wolframite-type nickel molybdate by DFT-HSE06 (remark: not the ground state) → calculated largest eigenvalue gap in the neighborhood of the Fermi level 3.105 eV, calculated highest occupied to lowest unoccupied eigenvalue gap 3.105 eV, largest local spin magnetic moment μ_spin 1.746 μB [experiment: band gap 1.7 eV (polycrystal, 295 K, optical reflectance edge); NiMoO4 (C2/m): ordered moment 1.45 μB (for Ni, 1.5 K, neutron powder diffraction)]
MgZnS2 in I-42d, neutral Zn vacancy, 32-atom cell by DD-r2SCANH → calculated largest eigenvalue gap in the neighborhood of the Fermi level 2.927 eV, calculated highest occupied to lowest unoccupied eigenvalue gap 0.000 eV, total spin moment per cell 1.996 μB, largest local spin magnetic moment μ_spin 0.307 μB
KNa2SbCl6 in R3, Pb substituting for Na (site 1 of 2), 1 in 8 by DFT-HSE06 → calculated largest eigenvalue gap in the neighborhood of the Fermi level 3.663 eV, calculated highest occupied to lowest unoccupied eigenvalue gap 0.498 eV, total spin moment per cell 1 μB, largest local spin magnetic moment μ_spin 0.172 μB
half-Heusler TiPtGe, Be on the Pt site (BePt), substituted fraction x = 1/8 by DFT-HSE06 → calculated largest eigenvalue gap in the neighborhood of the Fermi level 0.639 eV, calculated highest occupied to lowest unoccupied eigenvalue gap 0.419 eV, total spin moment per cell 2 μB, largest local spin magnetic moment μ_spin 0.305 μB
4H-germanium, substitutional Mo impurity (MoGe) (site 2 of 2), substituted fraction x = 1/32 by CAM-B3LYP → calculated largest eigenvalue gap in the neighborhood of the Fermi level 2.832 eV, calculated highest occupied to lowest unoccupied eigenvalue gap 2.832 eV, total spin moment per cell 2 μB, largest local spin magnetic moment μ_spin 1.659 μB
Tl2O2ClBr in No. 25 by HSE06+D3 → calculated largest eigenvalue gap in the neighborhood of the Fermi level 1.806 eV, calculated highest occupied to lowest unoccupied eigenvalue gap 1.806 eV
Ag2SiS3 in No. 14 by DFT-HSE06 → calculated largest eigenvalue gap in the neighborhood of the Fermi level 2.534 eV, calculated highest occupied to lowest unoccupied eigenvalue gap 2.534 eV
stannite Cu2CdSnSe4 in I-42m by HSE12s (remark: doubtful) → calculated largest eigenvalue gap in the neighborhood of the Fermi level 0.831 eV [experiment: band gap 0.96 eV (tetragonal)]
tetragonal silicon disulfide by DFT (LDA) → calculated largest eigenvalue gap in the neighborhood of the Fermi level 2.920 eV, calculated highest occupied to lowest unoccupied eigenvalue gap 2.920 eV
SrVO3 in No. 11, Bi on the vanadium site (Bi_V), substituted fraction x = 1/6 by DFT-r2SCAN → calculated largest eigenvalue gap in the neighborhood of the Fermi level 0.791 eV, calculated highest occupied to lowest unoccupied eigenvalue gap 0.421 eV
Rb2AgVSe4 in No. 70, W on the vanadium site (W_V), substituted fraction x = 1/4 by rMS-RPBEl → calculated largest eigenvalue gap in the neighborhood of the Fermi level 0.947 eV, calculated highest occupied to lowest unoccupied eigenvalue gap 0.115 eV
RbTaSBr4 in C2 by HSE06+D3(BJ) → calculated largest eigenvalue gap in the neighborhood of the Fermi level 2.983 eV, calculated highest occupied to lowest unoccupied eigenvalue gap 2.983 eV